Simulation summary

BaIn₂O₄ [Fd-3m, cubic], neutral Oᵢ center, 28-atom host supercell
functional: hybrid DFT (HSE06)
theoretical width of the largest electronic gap close to EF: 3.068 eV
theoretical ε(lowest unoccupied) − ε(highest occupied): 3.068 eV
lab value: undoped BaIn2O4 (monoclinic, P21/c): band gap 2.8 eV (powder, diffuse reflectance)

cinnabar-type mercury selenide, Hf_Hg center, 1 of 12 replaced
functional: DFT (r2SCAN)
theoretical width of the largest electronic gap close to EF: 0.595 eV
theoretical ε(lowest unoccupied) − ε(highest occupied): 0.595 eV
lab value: undoped HgSe (F-43m): band gap 0.0 eV (zero-gap material)

Cs₂Sb₂Al₂O₇ [P-3m1, trigonal], K_Cs center, 1 of 6 replaced
functional: revM11
theoretical width of the largest electronic gap close to EF: 9.809 eV
theoretical ε(lowest unoccupied) − ε(highest occupied): 9.809 eV

SrLa₂S₂F₄ [I4/mmm, tetragonal], Te_S center, 1 of 8 replaced
functional: DD-r2SCANH
theoretical width of the largest electronic gap close to EF: 3.238 eV
theoretical ε(lowest unoccupied) − ε(highest occupied): 3.238 eV

PbZr₃O₇ [P2₁/m, monoclinic], P_O center (site 6 of 7), 1 of 28 replaced
functional: r2SCAN+rVV10
theoretical width of the largest electronic gap close to EF: 1.816 eV
theoretical ε(lowest unoccupied) − ε(highest occupied): 1.094 eV

Bi₄As₂S₃ [P-3m1, trigonal], neutral As_Bi center (3-fold site), 36-atom host supercell
functional: HSE06+D3(BJ)
theoretical width of the largest electronic gap close to EF: 1.010 eV
theoretical ε(lowest unoccupied) − ε(highest occupied): 1.010 eV

Föppl-structure lithium peroxide
functional: DFT (r2SCAN)
theoretical width of the largest electronic gap close to EF: 2.832 eV
theoretical ε(lowest unoccupied) − ε(highest occupied): 2.832 eV
lab value: optical gap 3.0 eV (powder, 295 K, UV/Vis diffuse reflectance)

PtSSe [R-3m, rhombohedral]
functional: HSE06+D3(BJ)
theoretical width of the largest electronic gap close to EF: 0.238 eV
theoretical ε(lowest unoccupied) − ε(highest occupied): 0.238 eV

Mg₄SnSiO₈ [P3m1, trigonal], neutral V_O center (site 4 of 4), 42-atom host supercell
functional: DD-PBE0
theoretical width of the largest electronic gap close to EF: 4.768 eV
theoretical ε(lowest unoccupied) − ε(highest occupied): 4.768 eV

InAl₂P₂As [P6₃mc, hexagonal], Ge_As center, 1 of 8 replaced
functional: r2SCAN+D3(BJ)-ATM
remark: doubtful: the moment doesn't fit the electron count, so bands are partly filled on this k-mesh
theoretical width of the largest electronic gap close to EF: 0.604 eV
theoretical ε(lowest unoccupied) − ε(highest occupied): 0.000 eV

Ga₂Al₃P₄Sb [Imm2, orthorhombic]
functional: hybrid DFT (HSE06)
theoretical width of the largest electronic gap close to EF: 1.374 eV
theoretical ε(lowest unoccupied) − ε(highest occupied): 1.374 eV

MgPb3S3Se [R3m]
functional: r2SCAN+rVV10
theoretical width of the largest electronic gap close to EF: 0.464 eV
theoretical ε(lowest unoccupied) − ε(highest occupied): 0.464 eV

Zn₅Se₃Te₂ [R3m, rhombohedral], neutral Teᵢ center, 40-atom host supercell
functional: hybrid DFT (HSE06)
theoretical width of the largest electronic gap close to EF: 1.645 eV
theoretical ε(lowest unoccupied) − ε(highest occupied): 1.645 eV

Cs2CoS2F [P-3m1], K substituting for Cs, 1 in 8
functional: HISS
theoretical width of the largest electronic gap close to EF: 2.599 eV
theoretical ε(lowest unoccupied) − ε(highest occupied): 2.599 eV

Sb₄STe₅, sheet
functional: HISS
theoretical width of the largest electronic gap close to EF: 0.982 eV
theoretical ε(lowest unoccupied) − ε(highest occupied): 0.982 eV

Hf₂SnGeO₈ [P2/m, monoclinic], neutral V_O center (next to 1 Ge and 2 Hf), 24-atom host supercell
functional: rev-vdW-DF2
theoretical width of the largest electronic gap close to EF: 1.444 eV
theoretical ε(lowest unoccupied) − ε(highest occupied): 1.444 eV

Ba₂ZrTiO₆ [P4mm, tetragonal]
functional: GW (G0W0 from r2SCAN)
theoretical width of the largest electronic gap close to EF: 4.119 eV
theoretical ε(lowest unoccupied) − ε(highest occupied): 4.119 eV
lab value: Ba2ZrTiO6 (alloy, Pm-3m): band gap 3.3 eV (diffuse reflectance)

baddeleyite-type titanium dioxide [P2₁/c, monoclinic]
functional: DD-PBE0
theoretical width of the largest electronic gap close to EF: 3.559 eV
theoretical ε(lowest unoccupied) − ε(highest occupied): 3.559 eV
lab value: TiO2 (TiO2(B)): band gap 3.0 eV (n-type)

RbBC4N4 [I41/a], In substituting for B, 1 in 4
functional: hybrid DFT (HSE06)
theoretical width of the largest electronic gap close to EF: 7.741 eV
theoretical ε(lowest unoccupied) − ε(highest occupied): 7.741 eV

SrBi₂O₆ [P-31m, trigonal], Ru_Bi center, 25% Ru doping
functional: DFT (PBEsol)
remark: doubtful: the moment doesn't fit the electron count, so bands are partly filled on this k-mesh
theoretical width of the largest electronic gap close to EF: 0.209 eV
lab value: undoped SrBi2O6 (P-31m): optical gap 2.0 eV (diffuse reflectance)

Sr₃ScCrO₆ [R-3c, rhombohedral], Ba_Sr center, 16.7% Ba doping
functional: rSCAN
remark: not the ground state
theoretical width of the largest electronic gap close to EF: 2.329 eV
theoretical ε(lowest unoccupied) − ε(highest occupied): 2.329 eV

Mg₇ZnO₈ [Pmmm, orthorhombic], neutral V_Mg center (site 2 of 4), 32-atom host supercell
functional: hybrid DFT (HSE06)
theoretical width of the largest electronic gap close to EF: 4.888 eV
theoretical ε(lowest unoccupied) − ε(highest occupied): 0.000 eV
cell spin magnetic moment: 2 μ_B
maximum site-projected spin moment: 0.319 μ_B

Ge₂ZrTiO₆ [R3m, rhombohedral], Li_Ge center (site 2 of 2), 1 of 6 replaced
functional: hybrid DFT (HSE06)
theoretical width of the largest electronic gap close to EF: 1.645 eV
theoretical ε(lowest unoccupied) − ε(highest occupied): 1.133 eV
cell spin magnetic moment: 1 μ_B
maximum site-projected spin moment: 0.380 μ_B

BeP2 [C2/c]
functional: DD-RSH-CAM
theoretical width of the largest electronic gap close to EF: 1.589 eV
theoretical ε(lowest unoccupied) − ε(highest occupied): 1.589 eV

Cs₂IrOCl₅ [Cmcm, orthorhombic]
functional: hybrid DFT (HSE06)
theoretical width of the largest electronic gap close to EF: 2.589 eV
theoretical ε(lowest unoccupied) − ε(highest occupied): 2.589 eV
maximum site-projected spin moment: 0.881 μ_B

CdZn₃Se₄ [Pmm2, orthorhombic], neutral Zn_Cd center, 32-atom host supercell
functional: r2SCAN+rVV10
theoretical width of the largest electronic gap close to EF: 1.565 eV
theoretical ε(lowest unoccupied) − ε(highest occupied): 1.565 eV
lab value: CdZn3Se4 (alloy, F-43m): band gap 2.46 eV (film, 15 K, photoluminescence)

Cd3HgS3Te [Pmm2], Br substituting for S (site 2 of 3), 1 in 12
functional: hybrid DFT (HSE06)
theoretical width of the largest electronic gap close to EF: 0.834 eV
theoretical ε(lowest unoccupied) − ε(highest occupied): 0.000 eV

PbFe2P4O14 [P-1]
functional: GW (G0W0 from r2SCAN)
remark: not the ground state
theoretical width of the largest electronic gap close to EF: 4.250 eV
theoretical ε(lowest unoccupied) − ε(highest occupied): 4.250 eV

Ga₄PAs₃ [P-4m2, tetragonal]
functional: DFT (r2SCAN)
theoretical width of the largest electronic gap close to EF: 1.268 eV
theoretical ε(lowest unoccupied) − ε(highest occupied): 1.268 eV
lab value: Ga4PAs3 (alloy, F-43m): band gap 1.72 eV (film, photoluminescence)

ZnAlPS [R3m]
functional: DFT (r2SCAN)
theoretical width of the largest electronic gap close to EF: 2.564 eV
theoretical ε(lowest unoccupied) − ε(highest occupied): 2.564 eV

Cs₅Nb₂S₄Cl₉ [Immm, orthorhombic], Zr_Nb center, 1 of 4 replaced
functional: hybrid DFT (HSE06)
theoretical width of the largest electronic gap close to EF: 1.868 eV
theoretical ε(lowest unoccupied) − ε(highest occupied): 1.868 eV
cell spin magnetic moment: 1 μ_B
maximum site-projected spin moment: 0.626 μ_B

NaSr₂TlCl₆ [R3, rhombohedral], Sc_Sr center (site 2 of 2), 1 of 8 replaced
functional: vdW-DF-C09
theoretical width of the largest electronic gap close to EF: 4.141 eV
theoretical ε(lowest unoccupied) − ε(highest occupied): 0.000 eV